When orthorhombic B3N2P in #21 is calculated with HSE06 hybrid DFT, the calculated E_g (direct) is 2.410 eV. We ran HSE06 hybrid DFT on orthorhombic AgAuCuTaTe4 in #16 and found that its calculated E_g (direct) is 2.138 eV and its hole eff. mass (directional harmonic avg.) is 0.457 m_0. We ran HISS on monoclinic As3Ga2In in #12 (at the lattice parameters of InGa2P3) and found that its calculated E_g (direct) is 1.181 eV. We ran DD-r2SCANH on Mg3ZnSe4 in Amm2 (+2% biaxial strain in the (010) plane, other dimensions held) and found that its calculated E_g (direct) is 3.804 eV. We ran DFT-LDA on cubic Ba3O4Sr in #221 and found that its calculated E_g (direct) is 1.801 eV. When cubic Na3PSe4 in I-43m is calculated with r2SCAN meta-GGA, the calculated E_g (direct) is 1.532 eV. We ran HSE06 hybrid DFT on rhombohedral Br6CsSb in #148 and found that its calculated E_g (direct) is 2.243 eV. We ran r2SCANh on double perovskite strontium aluminum tantalate (+3% biaxial strain parallel to (110), zero out-of-plane strain) and found that its calculated E_g (direct) is 4.790 eV. We ran GGA-PBEsol on orthorhombic Al4InSb5 in #44 and found that its calculated E_g (direct) is 1.018 eV. We ran QSGW on rhombohedral strontium tungstate in #166 and found that its calculated E_g (direct) is 4.402 eV. We ran B1WC on rhombohedral lanthanum gallate in #167 (+2.4% axial strain in the [1-100] direction) and found that its calculated E_g (direct) is 5.149 eV. Experiment gives unstrained LaGaO3 (orthorhombic perovskite, Pnma) a band gap of 4.4 eV. We ran SOGGA on monoclinic GeS4Sn3 in #6 and found that its calculated E_g (direct) is 1.127 eV. In the lab, Ge0.25Sn0.75S (Pnma) shows a smallest direct gap of 1.31 eV (nanostructure, diffuse reflectance).